Computed values

Ge substituting for Ga at the 180° domain wall on (10$\bar{1}$0) in wurtzite GaN, zigzag inversion domain boundary (IDB*), charge state q = +1, one defect per 99 Å² of wall, planar wall motion by PBEsol on r2SCAN+rVV10 geometries (remark: not checked against measurements) => barrier for the same area of wall without the defect 3.305 eV
monoclinic HfO$_2$ in P2$_1$/c, No. 14, Ta interstitial (Ta$_{\mathrm{i}}$), M$_{tot}$ = 0 μ_B at q = +5, M$_{tot}$ = 1 μ_B at q = +4 by r2SCAN meta-GGA (remark: the same atoms are lower as another defect; an unsure charge correction; such values missed their lab check) => relaxation energy (charge +5, from the geometry of charge +4) 0.87 eV, Huang Rhys factor (charge +5, from the geometry of charge +4) 21, effective phonon energy (charge +5, along the +5/+4 configuration coordinate) 34 meV, relaxation energy (charge +4, from the geometry of charge +5) 0.90 eV, Huang Rhys factor (charge +4, from the geometry of charge +5) 21, effective phonon energy (charge +4, along the +5/+4 configuration coordinate) 35 meV
a Si dangling bond (backed by two Si and one O) near the interface of SiO2 on Si(001) (model 3), 0.8 Å into the Si from interface 2 by r2SCAN meta-GGA (remark: one site in one model; the same calculation in HSE06 failed its lab check) => effective correlation energy U (charge 0) 0.84 eV
antipolar orthorhombic (Pbca) HfO2 with La on 6.25% of the cation sites and compensating vacancies on 1.56% of the O sites, stress-free, one quasi-random Hf30La2O63 cell by r2SCAN meta-GGA (remark: not checked against measurements) => energy relative to the polar Pca21 phase -7.4 meV per formula unit
thermal ALD of NiSi2 on Si-terminated NiSi2(111) from Ni(tmeda)Cl2, then SiH4, then H2, doses: 10 Pa for 2 s then 100 Pa for 10 s then 100 Pa for 10 s, with 5 s purges, tmeda: tetramethylethylenediamine by a mean-field microkinetic model on r2SCAN+rVV10//rev-vdW-DF2 (worse than guessing on published processes) (remark: this model missed its lab check; growth from the precursor alone may be false; the model has no sink for the precursor's carbon, so any that stays limits growth; no sign that the precursor is stable; some by-products' volatility is assumed; the precursor may be bound too weakly, as this method favours another spin; saturation is unsure, as dense layers rebuild the surface; a dose's limit may be the assumed depth at some temperatures) => highest temperature of the ALD window (scanned from 50 to 400 °C) 400 °C
bixbyite In$_2$O$_3$ in Ia$\bar{3}$, No. 206, B interstitial (B$_{\mathrm{i}}$), charge state +3, free-carrier scattering neglected, defect concentration 1 × 10²⁰ cm⁻³ by HSE06 (partly with r2SCAN force constants) + T-matrix and Boltzmann transport (remark: the same calculation in r2SCAN missed its lab check on dopants that give free carriers; the defect's scattering is probably a little low) => lattice thermal conductivity at 200 K 14.0 W/(m K), lattice thermal conductivity at 400 K 7.39 W/(m K), lattice thermal conductivity at 600 K 5.33 W/(m K)
clean TiN (100) facet, reaction [C2H5O]* + Ru(PhEt)(Et-chd) → [C2H5O]Ru(PhEt)* + Et-chd (Ru(PhEt)(Et-chd) = (1-ethyl-1,4-cyclohexadiene)(ethylbenzene)ruthenium) at a full inhibitor layer of ethanol (bound by EtOH → C2H5O* + ½ H2; 6.7 per nm²), less one molecule per cell,, A = 1.78 nm², P = 10 Pa by transition-state theory on rev-vdW-DF2//r2SCAN+rVV10 (remark: not checked against measurements; from a constrained structure, not a true saddle; its electronic state is in doubt; the final products' energy is unknown; with estimated vibrations) => log10 of the net rate per site in s⁻¹, ignoring competing reactions (150 °C) -45.0, log10 of the net rate per site in s⁻¹, ignoring competing reactions (250 °C) -36.7, log10 of the net rate per site in s⁻¹, ignoring competing reactions (350 °C) -31.0
wurtzite Al$_{0.83}$Sc$_{0.17}$N with 33.3% Ga on the cation sublattice, zero stress, one Al$_{24}$Ga$_{16}$Sc$_8$N$_{48}$ special quasirandom structure (SQS), single-domain by HSE06 hybrid DFT (remark: not checked against measurements) => piezoelectric constant e33 1.57 C/m², piezoelectric constant e31 -0.59 C/m², piezoelectric constant e15 -0.30 C/m², piezoelectric constant e31,f of a clamped film -1.20 C/m²
hydrogen interstitial near the heterointerface of an amorphous SiO$_2$ film on amorphous InGaZnO$_4$, 1.9 Å into the amorphous InGaZnO4 from interface 2, bonded to 1 O at charge +1, bonded to 1 O at charge -1, Fermi level at the VBM of amorphous InGaZnO4, against H2 molecules by HSE06 hybrid DFT (remark: one site in one model; not checked against measurements) => formation energy (charge +1) -3.04 eV
α-cristobalite SiO2(101) with 4.9 single silanols per nm², O atom (in a molecule with no bond to the surface; bonded to C and Si; accepting an H bond from O; one of 4 alike) of intact adsorbed Si(OEt)4, coverage 0.61 per nm² by r2SCAN+rVV10 => bond length O-C 1.45 Å, bond length O-Si 1.63 Å, hydrogen-bond length from H to its acceptor (accepted from O) 2.08 Å, height above the adsorbate-free surface's top heavy atom 1.9 Å
amorphous In-Ga-Zn-O (In:Ga:Zn = 1:1:2), H on metal at an O vacancy holding two H (charge 0) by LAK on r2SCAN geometries (remark: such values missed their lab check, which had only other elements; a learned potential made the glass; some sites include a lasting rearrangement of the glass) => size of the quadrupole coupling C_Q of ²H (mean over 10 sites) 0.070 MHz, size of the quadrupole coupling C_Q of ²H (lowest of 10 sites) 0.053 MHz, size of the quadrupole coupling C_Q of ²H (highest of 10 sites) 0.090 MHz, scatter (1σ) of the size of the quadrupole coupling C_Q of ²H (over 10 sites) 0.012 MHz
TaNiTe$_2$ in Pmna, No. 53, r2SCAN-relaxed structure, c < b < a by r2SCAN meta-GGA (remark: without dispersion, so weakly bound layers or chains may lie too far apart) => product ρλ of resistivity and mean free path (constant mean free path, along a) 78.7 ×10⁻¹⁶ Ω m², product ρλ of resistivity and mean free path (constant mean free path, along b) 109 ×10⁻¹⁶ Ω m², product ρλ of resistivity and mean free path (constant mean free path, along c) 17.4 ×10⁻¹⁶ Ω m², product ρλ of resistivity and mean free path (constant mean free path, from the conductivity's mean over directions) 37.8 ×10⁻¹⁶ Ω m²
interstitial O$_2$ in an amorphous In–Ga–Zn oxide with atomic ratio In:Ga:Zn = 1:3:6, site bordering a void, molecular O$_2$ with S = 1 for q = 0, O–Zn bond length 2.32 Å, other O without metal bonds by HISS (remark: a learned potential made the glass; not checked against measurements, and a related check on crystals missed; one site in one model; includes a lasting rearrangement of the glass) => effective correlation energy U 0.59 eV
pre-reactive complex in the gas-phase reaction of TiF$_4$ with (CH$_3$)$_3$CNH$_2$ forming Ti((CH$_3$)$_3$CNH)F$_3$ and HF, 2S+1 = 1 by ωB97M-V//ωB97X-D3(BJ) (remark: not checked against measurements) => enthalpy at 298 K relative to the separated reactants -82.9 kJ/mol
•N≡Si2Al center near the Si$_3$N$_4$ interface with polar Al$_{0.25}$Ga$_{0.75}$N surfaces, 1.2 Å into the amorphous Si3N4 from interface 1, the metal face, (0001), of Al0.25Ga0.75N against Si3N4, total charge 0, reaction: N-H + H′2 → N-H′ + HH′ by r2SCAN meta-GGA (remark: one path at one site in one model; an end point may not be fully relaxed; the path dips below its end; not checked against measurements) => reaction energy (final less initial state) 0.00 eV
freestanding monolayer h-BN with Br substituted at the N site by HSE06 hybrid DFT (remark: such values missed their lab check) => transition level above valence band (+2/+1) -0.35 eV, transition level relative to the vacuum level (+2/+1) -6.91 eV, transition level above valence band (+1/0) 0.15 eV, transition level relative to the vacuum level (+1/0) -6.42 eV, transition level above valence band (0/-1) 5.34 eV, transition level relative to the vacuum level (0/-1) -1.23 eV
4H-SiC(0001), with one H on each top Si atom, O atom (bonded to C and Si of the surface) of adsorbed atomic O, coverage 1.02 per nm² by HSE06 ΔSCF on r2SCAN+rVV10 geometries (remark: not checked against measurements; at best metastable, as a reacted form is lower; a bond of the surface opens) => core-level O 1s binding-energy shift (relative to O bonded to 2 H in gaseous H2O) -3.18 eV
amorphous In-Ga-Zn-O (In:Ga:Zn = 1:1:4), Ga atom (with a share of the trapped electrons; neighbours O at 1.81, 1.87 and 1.88 Å; nearest metal Ga at 2.71 Å; 1.64 Å from the defect) at an O vacancy (charge 0; the missing O was bonded to 2 Ga and 1 Zn; nearest metals Ga at 1.4 Å, Ga at 1.6 Å, Zn at 1.7 Å, Ga at 3.1 Å and Ga at 3.5 Å) by LAK ΔSCF on r2SCAN geometries (remark: not checked against measurements; a learned potential made the glass) => core-level Ga 2p binding-energy shift (relative to its element's mean in the defect-free film) -0.23 eV
NiCuSb$_2$ in P$\bar{3}$m1, No. 164 by RPBE => lattice constant a 4.1433 Å, lattice constant c 5.2064 Å [lab value: a = 4.057, c = 5.134 Å (300 K, synchrotron powder XRD)]
aqueous SiH$_2$(SiH$_3$)–Cl + H$_3$O⁺ acid hydrolysis reaction (Si–Cl cleavage, cluster model of Si following a halogen etch), associative attack at 1 molar etchant, with 3 more water molecules included explicitly by PBE0-D3(BJ)/SMD//B3LYP-D4 (remark: this method missed its lab check; probably too high, as the hydronium must stay beside the bond) => Gibbs energy barrier at 25 °C (largest rise from the reactants or any minimum reached first) 64.8 kJ/mol, log10 of the Eyring rate per bond in s⁻¹ (25 °C, 1 mol/L of etchant) 1.4
Zr$_5$CuSb$_3$ in P6$_3$/mcm, No. 193, r2SCAN-relaxed structure by r2SCAN + spin-orbit coupling => product ρλ of resistivity and mean free path (constant mean free path, along a) 43.2 ×10⁻¹⁶ Ω m², product ρλ of resistivity and mean free path (constant mean free path, along c) 12.6 ×10⁻¹⁶ Ω m², product ρλ of resistivity and mean free path (constant mean free path, from the conductivity's mean over directions) 23.9 ×10⁻¹⁶ Ω m²
Si(111) surface with all other surface sites capped by H, reaction Cl* + H* → HCl(g) (recombinative desorption) at two neighbouring top atoms (Ge-Cl and Ge-H), 1.15 nm² surface cell by rev-vdW-DF2//r2SCAN+rVV10 (remark: r2SCAN+rVV10 missed its lab check on barriers; a state with two lone dangling bonds may have a lower, spin-polarized form; the saddle may be that of another motion) => activation barrier 1.91 eV, reverse barrier (from the adsorbed products) 0.03 eV, overall barrier (largest rise from any state to a later one, desorption included) 2.40 eV
an isolated pair of neutral Be and Zr atoms, lowest electronic state found, relative to the separate atoms by scalar-relativistic r2SCAN (remark: not checked against measurements; r2SCAN's free Zr atom has a configuration that isn't the lowest in CCSD(T)) => interaction energy (2.2 Å apart) -0.897 eV
clean Ru(0001) surface, 1,2,4-triazole adsorbed, 1.01 nm² supercell by r2SCAN+rVV10 => change in the cell's dipole moment on adsorption (positive if its positive end points outward) 0.46 e Å, change in work function on adsorption -0.85 eV, zero-point correction to the adsorption energy -0.04 eV, harmonic entropy of adsorption (250 °C, 1 bar) -191 J/(mol K)
elementary step Al(N(CH$_3$)$_2$)Cl$_2$* → Cl* + Al(N(CH$_3$)$_2$)Cl* on the Al termination of Al$_3$Ti(110) by r2SCAN+rVV10//rev-vdW-DF2 (remark: the same calculation in rev-vdW-DF2 missed its lab check) => activation barrier from the adsorbed reactant 0.29 eV, energy of the transition state relative to the gas-phase reactant -2.31 eV
wurtzite-type AlN with lanthanum on 8.33% of the cation sites, filling adjoining basal planes sequentially, Al$_{44}$La$_4$N$_{48}$ supercell, cell shape and volume relaxed to zero stress by r2SCAN+rVV10 => mean Born effective charge of Al (perpendicular to c) 2.58 e, mean Born effective charge of Al (along c) 2.74 e, mean Born effective charge of La (perpendicular to c) 3.93 e, mean Born effective charge of La (along c) 3.43 e, mean Born effective charge of N (perpendicular to c) -2.69 e, mean Born effective charge of N (along c) -2.80 e
gaseous Ru(C4H6), name: (butadiene)ruthenium by binary-encounter-Bethe (BEB) theory on Hartree-Fock orbitals with an ωB97M-V threshold (remark: not checked against measurements; Hartree-Fock's electronic state may differ from DFT's) => total electron-impact ionization cross section at 8 eV 0.404 Å², total electron-impact ionization cross section at 10 eV 1.25 Å², total electron-impact ionization cross section at 12 eV 2.66 Å², total electron-impact ionization cross section at 15 eV 4.87 Å², total electron-impact ionization cross section at 20 eV 8.46 Å², total electron-impact ionization cross section at 30 eV 13.3 Å²
Ge(SiH$_3$)$_3$-H + H2O (aqueous Ge-H cleavage, SiGe cluster model), in neat water with 3 additional explicit waters, direct route without adduct formation by PBE0-D3(BJ)/SMD//B3LYP-D4 (remark: this method missed its lab check; ωB97M-V's barriers for Ge and SiGe are far above those from measured etch rates) => Gibbs energy barrier at 25 °C (largest rise from the reactants or any minimum reached first) 187.9 kJ/mol, log10 of the Eyring rate per bond in s⁻¹ (25 °C, in pure water) -20.1
rutile phase of TiO$_2$, (110) film strained 50% of the way to the lattice of IrO2, space group Cmm2, the ideal rutile cell's axes a ≤ b, single domain at 0 K and fixed strain by DFT-LDA (remark: the same calculation in r2SCAN+rVV10 missed its lab check; the cell is polar, so this may be a frozen ferroelectric's response; undoped rutile TiO2 comes out much too soft) => mean static permittivity 176, static permittivity normal to the film 173, static permittivity along a 165, static permittivity along b 165, static permittivity along c 199
ZrN in Fm$\bar{3}$m, No. 225, unsupported (111) film with a thickness of 0.66 nm, made, 5 atomic planes, both outermost planes Zr, [1$\bar{2}$1] transport at 300 K by RPBE on rescaled r2SCAN geometries (remark: not checked against measurements) => ballistic conductance per width 5.16 G₀/nm, ballistic conductance per cross-sectional area 0.600 ×10¹⁵ S/m², ratio to the bulk's ballistic conductance per area 0.537, ratio to the bulk's conductivity (at the same constant relaxation time) 0.175, share of the ballistic conductance in the majority spin channel 23 %
C in Fd$\bar{3}$m, No. 227, Mo interstitial (Mo$_{\mathrm{i}}$) by r2SCAN meta-GGA (remark: the spin is unsure; a lower state may be missing) => unpaired electrons (charge +1) 1, unpaired electrons (charge 0) 0.0, unpaired electrons (charge -1) 1, local moment on the Mo atom (charge +1, in its PAW sphere) 0.43 μB, local moment on the Mo atom (charge -1, in its PAW sphere) 0.43 μB
gas-phase oxidative addition Ru(chd)(CO)2 + HI → RuH(chd)I(CO)2, chd: 1,3-cyclohexadiene by ωB97X-D3(BJ) => Hirshfeld charge on the Ru in the first reactant 0.30 e, I-H distance (reacting bond in the second reactant) 1.61 Å, I-H Mayer bond order (reacting bond in the second reactant) 0.99, Hirshfeld charge on the I in the second reactant -0.06 e